Computed values

Crystal; Space group; System; Functional; Result; measured
trigonal Mo4SSe4Te3; P3m1, #156; +3% equibiaxial strain in (0001); r2SCAN+rVV10; volume 23.1 Å³ per atom; -
AgAu3S2; C2/m; -; r²SCAN; electron effective mass 0.29 electron masses; -
trigonal Sn4Ge2Se3Te3; P3m1, #156; -; PET-OMat-S (machine-learned potential); "shear modulus (Hill average) 16.34 GPa; Young's modulus (Hill average) 41.46 GPa; elastic constant C11 63.96 GPa; elastic constant C12 19.62 GPa; elastic constant C13 21.43 GPa; elastic constant C33 31.60 GPa"; -
orthorhombic ordered Mg0.25Zn0.75O; Amm2, #38; -; vdW-DF-cx; volume 12.0 Å³ per atom; -
orthorhombic Ba2FeNbO6; Amm2, #38; -1% equibiaxial strain in (001); PBE; volume 13.6 Å³ per atom; -
monoclinic HfTi2NiSi4; Pm, #6; -; PBEsol; calculated band gap 0.00 eV; -
trigonal PbSi3Ge4; P3m1, #156; -; SevenNet-0 (machine-learned potential); formation energy 0.10 eV per atom; -
monoclinic ordered Ga0.75Al0.25N; Pm, #6; under uniaxial strain of +2.4% in the [010] direction; HSE06@PBE; calculated smallest direct gap 3.593 eV; Ga0.75Al0.25N (alloy, P63mc): band gap = 3.95 eV (film, 106 nm, 300 K, spectroscopic ellipsometry)
rhombohedral ordered Hf0.25Zr0.75O2; R-3m, #166; -; MACE-MPA-0+D3(BJ) (machine-learned potential); formation energy -3.58 eV per atom; -
K2V2O3F2; C2/m; -; r²SCAN; largest spin moment on one atom 1.750 μB; -
Ge2SSe; P21/m; +3.6% biaxial strain in the (001) plane, other dimensions held; rev-vdW-DF2; electron effective mass 0.29 electron masses; -
orthorhombic CoNi2Si6; Immm, #71; -0.8% equibiaxial strain in (001); GFN1-xTB (tight binding); volume 14.3 Å³ per atom; -